Co₂CaAs₂ [I4/mmm, #139], neutral arsenic vacancy, 25 atoms/cell | PBEsol | density of states within about 0.4 eV of the Fermi level 0.767 states/eV per atom | spin polarisation near the Fermi level 8.41 % | net spin moment of the cell 3.327 μB | largest spin moment on one atom 0.473 μB
Al₂CuIr [Cmme, #67], gallium-on-aluminum substitution (14-fold site), on 1 of 24 sublattice sites | r2SCAN | density of states within about 0.4 eV of the Fermi level 0.088 states/eV per atom
Pd₇Pt₄Rh [P-3m1, #164], gold-on-platinum substitution (site 2 of 2), 25% Au doping | LDA | density of states within about 0.4 eV of the Fermi level 1.578 states/eV per atom
Fe₃CrTa₄ [P4/mmm, #123], neutral iron vacancy (site 1 of 2), 32 atoms/cell | r2SCAN | density of states within about 0.4 eV of the Fermi level 0.747 states/eV per atom | spin polarisation near the Fermi level 22.79 % | net spin moment of the cell 10.64 μB | largest spin moment on one atom 1.687 μB
Cu₂Rh₄Sc₂B [I4/mmm, #139], aluminum-on-boron substitution, on 1 of 4 sublattice sites | r2SCAN | density of states within about 0.4 eV of the Fermi level 0.346 states/eV per atom
ZrScN [P3m1, #156], oxygen-on-nitrogen substitution, on 1 of 9 sublattice sites | PBEsol | density of states within about 0.4 eV of the Fermi level 0.779 states/eV per atom
IrHf₆Sb₂ [P31m, #157], bismuth-on-antimony substitution, on 1 of 6 sublattice sites | PBEsol | density of states within about 0.4 eV of the Fermi level 0.626 states/eV per atom
YRh4Si2 [P42/mnm], As substituting for Si, 1 in 8 | PBEsol | density of states within about 0.4 eV of the Fermi level 0.636 states/eV per atom
Sn₂NbS₆, two-dimensional crystal | PBEsol | density of states within about 0.4 eV of the Fermi level 0.234 states/eV per atom
NbTe5 [Cmcm], neutral Te vacancy (6-fold site), 36-atom cell | r2SCAN+rVV10 | density of states within about 0.4 eV of the Fermi level 0.375 states/eV per atom
WYO₄ [C2/c, #15] | LDA | density of states within about 0.4 eV of the Fermi level 0.475 states/eV per atom
PtSeTe [P3m1, #156], iron-on-platinum substitution (site 2 of 4), 6.25% Fe doping | r2SCAN+rVV10 | density of states within about 0.4 eV of the Fermi level 0.319 states/eV per atom | spin polarisation near the Fermi level -2.60 % | net spin moment of the cell 0.966 μB | largest spin moment on one atom 1.332 μB
delafossite copper(I) ferrite [R-3m, #166] | MS0 | density of states within about 0.4 eV of the Fermi level 0.216 states/eV per atom | spin polarisation near the Fermi level -17.51 % | largest spin moment on one atom 4.131 μB; vs expt.: ordered moment = 4.4 μB (for Fe, by neutron diffraction)
IrPd3Ni4Si8 [Cm], neutral C interstitial, 32-atom cell | HSE06 | density of states within about 0.4 eV of the Fermi level 0.210 states/eV per atom
Mn5FeGe3 [P63/mcm] | r2SCAN | density of states within about 0.4 eV of the Fermi level 0.546 states/eV per atom | spin polarisation near the Fermi level -35.96 % | largest spin moment on one atom 3.539 μB
InZnPt₂Sr [I-4m2, #119] | r2SCAN+SOC | density of states within about 0.4 eV of the Fermi level 0.415 states/eV per atom